First-principles data

| compound | symmetry | case | experiment | functional | remark | result |
|---|---|---|---|---|---|---|
| SiGe | #194 | uniaxially strained by -1.2% along [11-20] | Si0.5Ge0.5 (diamond-type random alloy, Fd-3m): highest zone-centre phonon = 490 cm⁻¹ (film, 300 K, Raman scattering) | Tersoff (force field) | without LO-TO splitting | highest-frequency Γ mode without LO–TO splitting 504 cm⁻¹ |
| GaIn2As3 | #156 | - | - | r2SCAN | - | cell volume per atom 26.6 Å³ per atom |
| B2 RhAl | - | at a pressure of 5 GPa | - | PBEsol | - | cell volume per atom 13.0 Å³ per atom |
| PbCd2F6 | #139 | (001)-plane biaxial strain: +3%, cell clamped out of plane | - | PBE | doubtful | energy relative to the unstrained structure 13.61 meV per atom |
| InGaSb2 | P3m1 | +4.5% shear strain between [11-20] and [1-100] | - | PBEsol | - | mean nearest-neighbour distance 2.691 angstrom; shortest In–X distance (X in the first shell) 2.771 angstrom; longest In–X distance (X = first-shell neighbor) 2.823 angstrom |
| AlInN2 | #115 | - | Al0.5In0.5N (alloy, wurtzite, P63mc): optical gap = 2.56 eV (film, sputtered on sapphire, degenerate n-type 10^20-10^21 cm-3, Burstein-Moss shifted) | GW (G0W0 from PBEsol) | - | theoretical minimum direct band gap 1.891 eV |
| ScInN2 | #166 | uniaxially strained by +3% along [0001] | - | PBE | - | electron effective mass m* 0.38 mₑ |
| TiSSe | #186 | - | - | PBE+D3(BJ) | - | heat of formation -1.14 eV/atom |
| HfZrNb2Si4 | #47 | - | - | optB86b-vdW | doubtful: it includes the strain energy of another functional's geometry | heat of formation -0.40 eV/atom |
| W4MoCAs4 | P3m1 | - | - | PBE | - | heat of formation 0.15 eV/atom |
| Hf2ZrTiO8 | #111 | biaxially strained by -2.4% in the (001) plane | - | PBEsol | - | electron effective mass m* 2.11 mₑ |
| Mn3CuZn4 | #65 | +3.6% shear deformation between [010] and [001] | - | PBEsol | - | net magnetization 1.03 Bohr magnetons per atom |
| TiO2 | #137 | using the HfO2 cell parameters | - | PBE | - | lowest q = 0 optical phonon frequency ν_opt (minus sign if imaginary) -135.6 cm⁻¹ |
| WMoO5 | #107 | at a pressure of 5 GPa | - | PET-OMat-S (machine-learned potential) | - | cell volume per atom 17.6 Å³ per atom |
| ZrPtSi | #216 | - | - | PBE0 | - | theoretical minimum direct band gap 3.276 eV |
| CuCrO2 | R-3m | on the lattice of PdCrO2 | unstrained CuCrO2 (R-3m): ordered moment = 2.8 μB (single crystal, for Cr, 5 K, neutron diffraction) | PBE | - | maximum site-projected spin moment 2.832 Bohr magnetons |